Computed values

A neutral tantalum monovacancy in ordered Ta0.8Nb0.2 [No. 87] (25-site supercell) was studied in TM, where its N(E) within ~0.4 eV of E_F equals 1.321 states/eV per atom.

Ca2Pb4Te3Se3 [No. 47] was studied in r2SCAN-L, where its median optical transition energy E_med equals 3.127 eV.

Ba2CPNBr2 [Cm] was studied in DFT-PBEsol, where its formation energy equals -1.32 eV per atom.

A zinc dopant on an aluminum site in Nb2Al [No. 140] (1-in-16 replacement) was studied in WC, where its N(E) within ~0.4 eV of E_F equals 0.725 states/eV per atom.

WMo3Se2Te6 [Cm] was studied in PBEsol+DMFT, where its largest local d moment surviving at long times in the paramagnet equals 0.089 Bohr magnetons and its highest instantaneous on-site magnetic moment of the d electrons equals 1.787 Bohr magnetons.

A (110)-oriented surface of Y3ScAl4 [No. 123] (9.9 Å thick film) was studied in HSEsol, where its E_vac − E_F equals 3.30 eV.

A neutral Ir-on-Bi antisite in IrAgBi2O8 [P2/m] (24-atom cell, from the pure elements) was studied in DFT-HSE06 (remark: doubtful: it includes the strain energy of another functional's geometry), where its E_f equals 1.07 eV.

A neutral niobium monovacancy (site 5 of 6) in Nb6WC2N5 [No. 1] (28-atom cell, μ_i = μ_i(pure element)) was studied in DFT-r2SCAN, where its E_f equals 5.11 eV.

A (101)-oriented surface of TiNi4Al5 [No. 123] (11.2 Å thick film) was studied in MACE-MPA-0 (machine-learned potential), where its surface energy equals 2.21 J/m^2.

Within rev-vdW-DF2, a (001)-oriented surface of Ag4TeO5 [No. 87] (7.8 Å thick film) is found to have an ionization energy of 5.90 eV.

Within DFT-r2SCAN, a magnesium dopant on an indium site (site 2 of 2) in ordered In0.8Al0.2Sb [No. 22] (1-in-12 replacement) is found to have a substitutional energy of 0.20 eV.

Within HISS, a tantalum dopant on a lutetium site in zircon-type LuVO4 [No. 141] (1-in-6 replacement) is found to have a calculated occupied-unoccupied gap of 2.950 eV, a cell spin magnetic moment of 2 Bohr magnetons and a largest single-site spin moment (m_max) of 0.685 Bohr magnetons.

Within HSE12, the (100) surface of Pd3Bi [Pmma] (21.1 Å film) is found to have a N(E) within ~0.2 eV of E_F of 0.318 states/eV per atom.

A neutral rhodium-on-titanium antisite defect in Ti6Rh7Al16 [No. 225] (29-site supercell) was studied in HISS, where its N(E) within ~0.4 eV of E_F equals 0.271 states/eV per atom.

Within DFT (LDA), Ir3Ni3GeSi5 [No. 25] is found to have a N(E) within ~0.4 eV of E_F of 0.315 states/eV per atom.

WTaAs3 [No. 12] was studied in DFT-PBEsol, where its atomic volume equals 17.7 A^3/atom.

A (110)-oriented surface of SrCaPdGa [No. 38] (10.7 Å thick film) was studied in DFT (LDA), where its E_vac − E_F equals 3.25 eV.

MoGeO4 [No. 109] was studied in DFT-PBEsol, where its formation energy equals -1.75 eV per atom.

A film with its surfaces parallel to the (110) planes of Cs2NaTiBr6 (thickness ≈ 8 Å, I substituted for the outermost Br) was studied in DFT-HSE06, where its ionization energy equals 5.95 eV.

A (110)-oriented surface of CoAgAl2 [No. 225] (4.2 Å thick film) was studied in EAM (force field), where its surface energy equals 1.03 J/m^2.

The (001) surface of SrAg2GeS4 [I222] (3.8 Å film) was studied in DFT-HSE06, where its conduction band minimum below the vacuum level equals 3.30 eV.

In experiments on Y8CoIn3 (P63mc), a = 10.368, c = 7.007 Å (X-ray powder diffraction). Within DFT-r2SCAN, Y8CoIn3 [No. 186] is found to have a unit-cell parameter a of 10.35 Å and a c-axis length of 7.090 Å.

Within DFT-PBEsol, a sheet of AlTe is found to have an ionization energy of 4.96 eV.

CdGaBiTe [No. 160] was studied in DFT-r2SCAN, where its atomic volume equals 33.6 A^3/atom.